Formula & Symmetry & Case & observed & Method & Remark & Highest Γ-point phonon frequency [1/cm] \\
\hline
ordered AlP0.5Sb0.5 & R3m & -1.6% biaxial strain in the (11-20) plane & - & PET-OMAD-S (machine-learned potential) & without LO-TO splitting & 424 \\
NaTe2O6 & Fd-3m & - & - & MACE-MPA-0 (machine-learned potential) & without LO-TO splitting & 516 \\
boron nitride (BN) & F-43m & +2% biaxial strain in the (001) plane, other dimensions held & unstrained BN (zinc blende, F-43m): highest zone-centre phonon 1055 cm⁻¹ (UV Raman) & GFN1-xTB (tight binding) & without LO-TO splitting & 969 \\
ordered Cd0.5Hg0.5Se & P-4m2 & +0.5% biaxial strain in the (001) plane & - & DFT-PBEsol & without LO-TO splitting & 181 \\
CsP4F13 & I-4 & on the lattice of CsAs4F13 & - & DFT-PBEsol & without LO-TO splitting & 817 \\
vanadium diselenide (VSe2) & - & 2D sheet, +2.4% biaxial strain in its plane & - & SevenNet-0 (machine-learned potential) & not the ground state; without LO-TO splitting & 250 \\
WMoS2Te2 & P-6m2 & +0.8% biaxial strain in the (0001) plane & - & rVV10 & without LO-TO splitting & 402 \\
TiNbN2 & C2/m & - & - & DFT (LDA) & without LO-TO splitting & 617 \\
wolframite-type nickel tungstate & - & +3% uniaxial strain along [100], other dimensions held & unstrained NiWO4 (P2/c): highest zone-centre phonon 887 cm⁻¹ (powder, Raman scattering) & DFT-r2SCAN & not the ground state; without LO-TO splitting & 856 \\
tantalum disulfide (TaS2) & - & 2D sheet & - & DFT-r2SCAN & without LO-TO splitting & 399 \\
LaAgO3 & R-3c & started as R-3c & - & SevenNet-l3i5 (machine-learned potential) & without LO-TO splitting & 484 \\
KRbCu2O3 & R-3m & - & - & DFT-PBE & without LO-TO splitting & 700 \\